First-principles data

According to rVV10, tetragonal CClN [P4/nmm] (remark: without LO-TO splitting) has a highest phonon wavenumber at q = 0 (without LO–TO splitting) of 2182 cm⁻¹. In the lab, CClN (Pmmn) shows a highest zone-centre phonon of 2210 cm⁻¹ (polycrystal, 78 K, Raman). According to vdW-DF2, B2 CsBr has an average volume per atom of 43.1 Å3/atom. At the r2SCAN level, monoclinic CuCrTe$_2$ [Cm] (remark: not the ground state) shows a formation energy from the elements of -0.29 eV atom⁻¹. According to LDA, cubic Cr$_4$AgZnSe$_8$ [F$\bar{4}$3m] has a total magnetic moment per atom of 0.79 μB/atom. At the HSE06 level, monoclinic BeCu$_2$SiTeSe$_3$ [Cm] shows a calculated E$_{gap}$ of 1.22 eV. At the PBEsol level, Hf6MnAs2 [P-62m] (remark: doubtful) shows a total magnetic moment per atom of 0.13 μB/atom. According to PBEsol, TaIr2 [P6422] has an average volume per atom of 15.4 Å3/atom. At the optB88-vdW level, tetragonal MgPd$_2$Ag [P4/mmm] shows a θ$_D$ from elastic constants of 273.0 K. According to PET-MAD-S 1.6 (machine-learned potential), TiSi2-type TiGe$_2$ (uniaxial strain ε = +3% along [010]) has a strain energy of 6.950 meV per atom and an applied uniaxial stress (σ > 0 for tension) of 4.490 GPa. According to PBEsol, rhombohedral TiNb$_2$Ir$_4$Al [R$\bar{3}$m] has an average volume per atom of 15.1 Å3/atom. According to PBEsol, orthorhombic Ga$_4$AlAsP$_4$ [Imm2] (under +2.25% shear between [100] and [010]) (remark: doubtful) has an average electron effective mass of 0.40 m_e. At the PET-OMat-S (machine-learned potential) level, Cd6Zn4Se2TeS7 [Pm] shows an average volume per atom of 25.3 Å3/atom.